formula	space group	measured	method	remark	volume [Å³/atom]
CsInF₃	No. 148	-	N12	-	21
Ru₄Pt₂CoNiAl₈	No. 139	-	PBEsol	-	13
Sc₂PBi	No. 166	-	r2SCAN	-	23
Ba3SrNb2O9	P-3m1	Ba3SrNb2O9 (P63/mmc): volume = 16.33 Å³/atom (diffraction)	SevenNet-l3i5 (machine-learned potential)	-	16
Fe₂Co₃Pd₃	No. 156	-	r2SCAN	-	13
W₂Ru₄IrPt	No. 38	-	r2SCAN	-	14
Sr₃Ag	No. 167	-	PBEsol	-	45
Sc3MoN4	P2/c	-	r2SCAN	-	11
Ti₅Si	No. 65	-	PBEsol	doubtful: it relaxed to a cell whose proportions differ from the given one's by over 8%	16
TiRu₄Ge₃	No. 139	-	MACE-MPA-0 (machine-learned potential)	-	14
MgZn₂SnSe₄	No. 121	-	PBEsol	-	27
CoZnSn	No. 40	-	PBEsol	-	16
RuPd2Ni3GeSi2	Amm2	-	PBEsol	-	12
RbCuTe3	C2/c	-	r2SCAN+SOC	-	33
ZnCd₃Hg₂S₄Se₂	No. 1	-	Stillinger-Weber (force field)	-	25
ZnSnF₆	No. 148	volume = 13.55 Å³/atom (diffraction)	WC	-	13
CdHg₃SeS₃	No. 160	-	PBEsol	-	26
GdAgSi	No. 189	-	r2SCAN	-	20
Li₂HPS₄	No. 1	-	PBEsol	-	18
Ag2HgO4	I41/a	-	MACE-MPA-0 (machine-learned potential)	-	14
Zr₃Au₂Zn₄	No. 12	-	PBEsol	-	17
Ca₄AgPd₃Zn₂	No. 5	-	PBEsol	-	21
CoPt2Ni3	P3m1	-	EAM (force field)	-	12
W₃NbMo₂Pt₂	No. 24	-	PBEsol	-	15